With HSE06, we obtain for a (100)-oriented surface of GeSi3 (No. 59) (5.8 Å thick hydrogen-passivated film) a calculated minimum direct band gap of 2.144 eV.
With HSE06, we obtain for a (010)-oriented surface of PtPdTe2Se2 (No. 7) (6.5 Å thick film) a calculated minimum direct band gap of 1.499 eV.
With HISS, we obtain for a (001)-oriented surface of NiSeS (No. 198) (5.7 Å thick film) (remark: doubtful) a calculated minimum direct band gap of 1.964 eV.
Calculations on a (010)-oriented surface of Pb4O2SBr2 (No. 12) (6.1 Å thick film) with LDA yield a calculated minimum direct band gap of 1.518 eV.
With HSE06, we obtain for a (11-20)-oriented surface of SrPdTe (No. 187) (4.6 Å thick film) a calculated minimum direct band gap of 1.927 eV.
With r2SCAN, we obtain for a (100)-oriented surface of Ba2SrGe6 (No. 71) (4.7 Å thick film) a calculated minimum direct band gap of 0.812 eV.
Calculations on a (11-20)-oriented surface of SrMgSe2 (No. 166) (10.3 Å thick film) with HSE06 yield a calculated minimum direct band gap of 2.335 eV.
Calculations on Re2SSe3 (No. 2) with HISS yield a calculated minimum direct band gap of 1.937 eV.
Calculations on a (0001)-oriented surface of YbAl2Ge2 (No. 164) (13.5 Å thick film) with r2SCAN (remark: doubtful: the gap is so narrow that the bands may be crossed or inverted; 4f levels left out) yield a calculated minimum direct band gap of 0.677 eV.
Calculations on a slab cut parallel to the (10-10) plane of Li3LaAs2 (approximately 11 Å thick, with Na on the outermost Li sites) with HSEsol yield a calculated minimum direct band gap of 0.566 eV.
Calculations on a (110)-oriented surface of Ca2MgWN4 (No. 31) (9.5 Å thick film) with optB86b-vdW yield a calculated minimum direct band gap of 1.820 eV.
With r2SCAN, we obtain for a (110)-oriented surface of AcSCl (No. 216) (17.2 Å thick film) a calculated minimum direct band gap of 3.602 eV.
Calculations on a (101)-oriented surface of ScCuOS (No. 129) (9.9 Å thick film) with HISS yield a calculated minimum direct band gap of 3.218 eV.
With HSE06, we obtain for a (100)-oriented surface of Ga5P2Sb3 (No. 44) (4.1 Å thick film) a calculated minimum direct band gap of 2.088 eV. As measured, GaP0.40Sb0.60 (alloy, zinc blende, F-43m) has a band gap of 1.04 eV (film, 300 K, spectroscopic ellipsometry).
Calculations on a (010)-oriented surface of CuHgInTe3 (No. 8) (8.9 Å thick film) with HSE06 yield a calculated minimum direct band gap of 1.481 eV.
With r2SCAN, we obtain for a (110)-oriented surface of ThRhSb (No. 216) (4.7 Å thick film) a calculated minimum direct band gap of 0.791 eV.